Simulation summary

[DFT-LDA] MgZn3S4 (P3m1): frequency of the lowest Γ-point optical mode (negative values denote imaginary frequencies) = 51.26 cm^-1
[LAK] MnCo2Ge (Fm-3m), under uniaxial strain of +1.6% in the [111] direction: net spin moment = 1.28 Bohr magnetons per atom; vs experiment: unstrained MnCo2Ge (Fm-3m): saturation moment per atom 1.267 μB (5 K, SQUID magnetometry)
[rev-vdW-DF2] SrAuIn2Ge (I4mm): computed band gap = 0.00 eV
[SOGGA] ScAlN2 (P4/nmm), at 1.5 GPa: frequency of the lowest Γ-point optical mode (negative values denote imaginary frequencies) = 189.5 cm^-1
[DFT (r2SCAN)] TaNbP2 (Pmm2), (010) plane strained biaxially by +1.5%: maximum first-shell Ta–neighbour separation r_max = 2.552 Å, strain perpendicular to the (010) plane = -1.157 %
[DFT (PBEsol)] BaMgAsBr (P4/nmm): frequency of the lowest Γ-point optical mode (negative values denote imaginary frequencies) = 47.12 cm^-1, ε∞ (isotropic average) = 7.322, direction-averaged n(0) = 2.706
[PBEsol+SOC] MnGa2Se4 (I-4), -3.6% biaxial strain in the (001) plane: net spin moment = 0.71 Bohr magnetons per atom
[PET-OMat-S (machine-learned potential)] Hf3Zn2In (P4/mmm): bulk modulus = 102 GPa